Calculated properties

HSE06@PBE gives hexagonal CO4Si in P-6m2 a computed band gap of 7.42 eV.
GW (G0W0@PBE) predicts that rock-salt BrRb in Fm-3m has a computed band gap of 6.74 eV. As measured, BrRb (Fm-3m) has a band gap of 7.2 eV.
PBEsol gives rhombohedral ordered Sc0.4In0.2Al0.4N in R-3m ([0001] axis strained uniaxially by +1%) a computed band gap of 1.35 eV.
HSE06 gives monoclinic BGa3N8Sc4 in Pm (under 3 GPa pressure) a computed band gap of 2.97 eV.
PBE predicts that hexagonal HgLiSi12 in P6/mmm has a computed band gap of 0.00 eV.
PBE0@PBE predicts that tetragonal BaO9Pb2Sn3 in P4/mmm has a computed band gap of 3.56 eV.
r2SCAN gives orthorhombic CuK2Sb in Cmcm a computed band gap of 1.34 eV.
HSE06@PBE predicts that zinc-blende GaN in F-43m has a computed band gap of 2.75 eV. Experiment gives it a band gap of 3.28 eV.